Simulation summary

At the r2SCAN level, CaMgSb in I4/mmm, no. 139 (-3% [001] uniaxial strain) shows a length of lattice vector a of 4.482 Å, a lattice constant c of 15.65 Å, a calculated density of 3.932 g/cm^3, an average nearest-neighbor distance of 3.081 Å, a shortest Sb nearest-neighbour distance of 3.051 Å and a maximum first-shell Sb–neighbour separation r_max of 3.216 Å. At the r2SCAN level, Co7Mo6 mu phase (+2.4% [0001] uniaxial strain) shows a length of lattice vector a of 4.725 Å, a lattice constant c of 26.17 Å, a calculated density of 9.731 g/cm^3, an average nearest-neighbor distance of 2.480 Å, a shortest Co nearest-neighbour distance of 2.337 Å and a maximum first-shell Co–neighbour separation r_max of 2.838 Å. When unstrained Co7Mo6 (μ, R-3m) is measured, a = 4.762, c = 25.61 Å. At the HSE06 level, HgMg2SSe3Zn in Cm, no. 8 shows a length of lattice vector a of 8.329 Å, a b of 8.349 Å, a lattice constant c of 7.137 Å, a calculated density of 4.794 g/cm^3, an average nearest-neighbor distance of 2.458 Å and a β (conventional cell) of 125.5 deg. At the r2SCAN level, LuO4W in I41/a, no. 88 shows a length of lattice vector a of 5.165 Å, a lattice constant c of 10.82 Å, a calculated density of 9.731 g/cm^3 and an average nearest-neighbor distance of 1.931 Å. According to HSE06, Bi2FeNaO6 in R3, no. 146 has a length of lattice vector a of 5.497 Å, a lattice constant c of 15.43 Å, a calculated density of 7.314 g/cm^3 and an average nearest-neighbor distance of 2.089 Å. At the r2SCAN level, Cs2UO2Cl4 in C2/m (+0.75% biaxial strain in the (001) plane) shows a length of lattice vector a of 12.10 Å, a b of 7.771 Å, a lattice constant c of 5.840 Å, a calculated density of 4.175 g/cm^3, an average nearest-neighbor distance of 2.519 Å and a shortest U nearest-neighbour distance of 1.780 Å. Experimentally, Cs2UO2Cl4 (C2/m) has a = 11.788, b = 7.641, c = 5.769 Å (single crystal, 20 K, single-crystal X-ray diffraction, on the paper's own axes). At the r2SCAN level, AlGaInN3 in Pmm2, no. 25 (Pmm2 ordering, 60% unlike pairs) shows a length of lattice vector a of 3.257 Å, a b of 3.257 Å, a lattice constant c of 13.95 Å, a calculated density of 5.690 g/cm^3 and an average nearest-neighbor distance of 1.966 Å. According to r2SCAN, HfScSn in P4/nmm, no. 129 has a length of lattice vector a of 4.232 Å, a lattice constant c of 7.812 Å, a calculated density of 8.120 g/cm^3 and an average nearest-neighbor distance of 3.009 Å. At the HSE06 level, C2N4Si in Pn-3m, no. 224 shows a length of lattice vector a of 6.636 Å, a calculated density of 1.229 g/cm^3, an average nearest-neighbor distance of 1.267 Å, a shortest C nearest-neighbour distance of 1.199 Å and a maximum first-shell C–neighbour separation r_max of 1.199 Å. According to HSE06, Ba3IrO6 in C2/m, no. 12 has a length of lattice vector a of 10.47 Å, a b of 6.079 Å, a lattice constant c of 6.298 Å, a calculated density of 6.943 g/cm^3, an average nearest-neighbor distance of 2.146 Å and a β (conventional cell) of 123.3 deg. At the r2SCAN+D3(BJ) level, iodine in I4/mmm, no. 139 (under 2 GPa pressure) shows a length of lattice vector a of 3.171 Å, a lattice constant c of 6.969 Å, a calculated density of 6.016 g/cm^3, an average nearest-neighbor distance of 3.171 Å, a shortest I nearest-neighbour distance of 3.171 Å and a maximum first-shell I–neighbour separation r_max of 3.171 Å. When I (Cmce) at ambient pressure is measured, the density is 4.953 g/cm³ (298 K, X-ray). According to PBEsol, Fe3Sn2 in R-3m, no. 166 (+3% (0001) biaxial strain) has a length of lattice vector a of 5.405 Å, a lattice constant c of 19.08 Å, a calculated density of 8.357 g/cm^3, an average nearest-neighbor distance of 2.573 Å, a shortest Fe nearest-neighbour distance of 2.494 Å and a maximum first-shell Fe–neighbour separation r_max of 2.867 Å. In the lab, unstrained Fe3Sn2 (rhombohedral, R-3m) shows a = 5.344, c = 19.845 Å. At the r2SCAN+D3(BJ) level, C4H5N2O3P in P21/c, no. 14 (under 1 GPa pressure) shows a length of lattice vector a of 7.511 Å, a b of 10.98 Å, a lattice constant c of 6.939 Å, a calculated density of 1.858 g/cm^3, an average nearest-neighbor distance of 1.189 Å and a shortest N nearest-neighbour distance of 1.121 Å. At the HSE06 level, F6GeLiRb in P312, no. 149 shows a length of lattice vector a of 5.192 Å, a lattice constant c of 6.078 Å, a calculated density of 3.266 g/cm^3, an average nearest-neighbor distance of 1.946 Å, a shortest Li nearest-neighbour distance of 2.054 Å and a maximum first-shell Li–neighbour separation r_max of 2.054 Å. According to r2SCAN, HfRh5 in Cmmm, no. 65 (under 6 GPa pressure) has a length of lattice vector a of 3.837 Å, a b of 11.65 Å, a lattice constant c of 3.840 Å, a calculated density of 13.41 g/cm^3, an average nearest-neighbor distance of 2.687 Å and a shortest Hf nearest-neighbour distance of 2.714 Å. According to r2SCAN, Cu2Hf2In2SSe5 in Pm, no. 6 (-3% [100] uniaxial strain) has a length of lattice vector a of 8.464 Å, a b of 3.823 Å, a lattice constant c of 9.412 Å, a calculated density of 6.631 g/cm^3, an average nearest-neighbor distance of 2.615 Å and a shortest Cu nearest-neighbour distance of 2.295 Å. According to HSE06, HfO2 in P42/nmc (+1.6% uniaxial strain along [110]) has a length of lattice vector a of 3.578 Å, a lattice constant c of 5.142 Å, a calculated density of 10.62 g/cm^3, an average nearest-neighbor distance of 2.058 Å, a shortest O nearest-neighbour distance of 2.058 Å and a maximum first-shell O–neighbour separation r_max of 2.610 Å. Experimentally, unstrained HfO2 (tetragonal, P42/nmc) has a density of 10.01 g/cm³ (theoretical density). At the HSE06+D3 level, C2HgN2Se2 in P21/c, no. 14 (-1% [010] uniaxial strain) shows a length of lattice vector a of 6.110 Å, a b of 4.275 Å, a lattice constant c of 12.08 Å, a calculated density of 4.326 g/cm^3, an average nearest-neighbor distance of 1.540 Å and a shortest Se nearest-neighbour distance of 1.821 Å. According to r2SCAN, Pb3Se5Sn2 in I4/mmm, no. 139 has a length of lattice vector a of 4.327 Å, a lattice constant c of 30.60 Å, a calculated density of 7.268 g/cm^3, an average nearest-neighbor distance of 3.024 Å, a shortest Se nearest-neighbour distance of 2.994 Å and a maximum first-shell Se–neighbour separation r_max of 3.145 Å. At the HSE06 level, Cl6CsI in R-3, no. 148 (-1.5% (0001) biaxial strain) shows a length of lattice vector a of 9.997 Å, a lattice constant c of 9.194 Å, a calculated density of 2.958 g/cm^3, an average nearest-neighbor distance of 2.625 Å, a shortest Cl nearest-neighbour distance of 2.469 Å and a maximum first-shell Cl–neighbour separation r_max of 2.469 Å. According to r2SCAN, Ba2Bi4CaLi4Sr in C2/m, no. 12 has a length of lattice vector a of 19.18 Å, a b of 4.958 Å, a lattice constant c of 8.591 Å, a calculated density of 5.756 g/cm^3, an average nearest-neighbor distance of 3.061 Å and a β (conventional cell) of 116.6 deg. At the HSE06+D3 level, CCl6Ga4O in R3m, no. 160 (under 1 GPa pressure) shows a length of lattice vector a of 12.18 Å, a lattice constant c of 6.937 Å, a calculated density of 2.903 g/cm^3 and an average nearest-neighbor distance of 1.985 Å. At the r2SCAN level, Al2C2Cr3Nb in P3m1, no. 156 (-1% (0001) biaxial strain) shows a length of lattice vector a of 2.875 Å, a lattice constant c of 13.06 Å, a calculated density of 5.806 g/cm^3, an average nearest-neighbor distance of 2.154 Å, a shortest C nearest-neighbour distance of 1.936 Å and a maximum first-shell C–neighbour separation r_max of 2.173 Å. At the r2SCAN level, Ag4Mg8Pd2SiSn in C2/m, no. 12 (under 9 GPa pressure) shows a length of lattice vector a of 15.08 Å, a b of 4.471 Å, a lattice constant c of 7.804 Å, a calculated density of 6.303 g/cm^3, an average nearest-neighbor distance of 2.688 Å and a shortest Si nearest-neighbour distance of 2.711 Å.